First-principles data

compound & symmetry & system & measured & theory & result \\
\hline
CaO2 & Pna21 & -2% biaxial strain in the (001) plane & CaO2 (Pna21): a = 7.103, b = 3.594, c = 5.926 Å (synchrotron powder X-ray diffraction, on the paper's own axes); unstrained CaO2 (I4/mmm): density = 3.23 g/cm³ & DFT (r2SCAN) & lattice constant a 6.895 Å; lattice constant b 3.509 Å; lattice constant c 6.022 Å; density 3.285 g/cm³; mean distance to the nearest neighbour 1.777 Å; shortest distance from Ca to its first shell of neighbours 2.348 Å \\
ordered Hf0.75Zr0.25O2 & P2/m, no. 10 & - & - & DFT (r2SCAN) & lattice constant a 4.846 Å; lattice constant b 3.229 Å; lattice constant c 9.692 Å; density 8.263 g/cm³; mean distance to the nearest neighbour 2.088 Å; β of the conventional cell 90.07 ° \\
wolframite-type InO4V & P2/c, no. 13 & (100) in-plane biaxial strain of -1.5% & unstrained InO4V (phase not stated): density = 4.61 g/cm³ (crystalline phase) & DFT (r2SCAN) & lattice constant a 4.805 Å; lattice constant b 5.547 Å; lattice constant c 4.868 Å; density 5.886 g/cm³; mean distance to the nearest neighbour 1.828 Å; shortest distance from In to its first shell of neighbours 2.075 Å \\
BaLiP & P63/mmc, no. 194 & - & a = 4.5, c = 8.605 Å (diffraction cell quoted from ICSD 416890) & DFT (r2SCAN) & lattice constant a 4.509 Å; lattice constant c 8.723 Å; density 3.790 g/cm³; mean distance to the nearest neighbour 2.867 Å \\
Si2WZr2 & P4/mbm, no. 127 & - & - & DFT (r2SCAN) & lattice constant a 6.699 Å; lattice constant c 3.795 Å; density 8.240 g/cm³; mean distance to the nearest neighbour 2.562 Å \\
Sr2MnO3 & Immm & - & - & DFT (r2SCAN) & lattice constant a 3.585 Å; lattice constant b 3.883 Å; lattice constant c 12.68 Å; density 5.236 g/cm³; mean distance to the nearest neighbour 2.138 Å; mean distance from Mn to its 4 nearest neighbours 1.948 Å \\
HgSeTeZn & I212121, no. 24 & P = 8 GPa & - & hybrid DFT (HSE06) & lattice constant a 5.934 Å; lattice constant b 5.947 Å; lattice constant c 11.62 Å; density 7.658 g/cm³; mean distance to the nearest neighbour 2.482 Å; mean distance from the Hg site to its 4 nearest neighbours 2.655 Å \\
BiSbSeTe2 & P2/m, no. 10 & +0.75% axial strain in the [010] direction & - & r2SCAN+D3(BJ) & lattice constant a 7.359 Å; lattice constant b 4.278 Å; lattice constant c 10.47 Å; density 6.885 g/cm³; mean distance to the nearest neighbour 3.001 Å; shortest distance from Bi to its first shell of neighbours 3.047 Å \\